R-phase BiFeO₃, under biaxial strain of -1% in the (101̄0) plane / r2SCAN / mean atomic volume 12.3 A^3/atom [measured: unstrained BiFeO3 (R3c): volume = 12.47 Å³/atom (295 K, diffraction)]
AcScSO₆ (space group P312) / optB88-vdW / electron band mass 0.55 m0
AgLaY (space group Cmcm) / rev-vdW-DF2 / electronic DOS in a window of about ±0.2 eV centered on the Fermi energy 1.089 states/eV per atom
cesium strontium fluoride (Cs₂SrF₄) (space group I4/mmm) / HSE06 / mean atomic volume 24.4 A^3/atom